SrZr₃O₆ in R32, external pressure of 15 GPa by r2SCAN meta-GGA => calculated lowest direct band-gap energy E_dir 0.468 eV
TaS2, sheet by DFT (PBEsol) (remark: doubtful) => electronic density of states near the Fermi level (within about 0.2 eV) 0.491 states/eV per atom
BaCaTi₂O₆ in P4mm by DFT (PBE) => ΔHf -3.10 eV atom⁻¹
high-temperature clinoenstatite (MgSiO3) in C2/c, +0.75% biaxial strain in the (001) plane by DFT (PBE) => lattice constant a 10.27 Å, b-axis lattice constant 8.920 Å, c lattice constant 5.365 Å, crystal density 2.951 g/cm³, mean nearest-neighbour distance 1.713 Å, d_min(Si–first shell) 1.609 Å [expt.: unstrained MgSiO3 (phase not stated): density 3.192 g/cm³ (298 K)]
MoAg in Cmmm, -2.4% biaxial strain in the (100) plane, other dimensions held by DFT (PBEsol) => calculated Eg 0.00 eV
La₂ScFeO₆ in R3̄, external pressure of 10 GPa by DFT (PBEsol) => maximum site-projected spin moment 0.907 Bohr magnetons
PdCo₃ in Pm3̄m by r2SCAN meta-GGA => calculated Eg 0.00 eV
ordered GeS₀.₅Se₀.₅ in Pmm2 by DFT-LDA => calculated Eg 0.00 eV [expt.: GeS0.5Se0.5 (alloy, Pnma): band gap 1.38 eV (polarised absorption and photoreflectance)]
CoNi₂Cu in R3m by MACE-MPA-0 (machine-learned potential) => isotropic shear modulus μ (Hill approximation) 85.26 GPa, Young's modulus E in the Hill approximation 222.2 GPa, C11 337.7 GPa, C12 136.3 GPa, C13 99.87 GPa, C33 344.9 GPa
Al₃AsP₂ in P3m1 by DFT-LDA => atomic volume 20.8 Å^3/atom
ZnS in P3m1, under uniaxial strain of +2.4% in the [11̄00] direction by PET-OMat-S (machine-learned potential) => energy relative to the unstrained structure 3.422 meV/atom, longitudinal stress in uniaxial tension (+) or compression (−) 2.248 GPa
AlNbO4 in Pnc2 by AM05 => min. optical phonon freq. at Γ (imag. as negative) 142.2 cm^-1